formula	symmetry	theory	result	lab value
intermetallic Fe2CoPd	P-6m2	vdW-DF	net magnetization 1.83 μB/atom	-
chalcopyrite AgInS2	I-42d	LDA	V/N 23.3 A^3/atom	volume 24.16 Å³/atom (diffraction)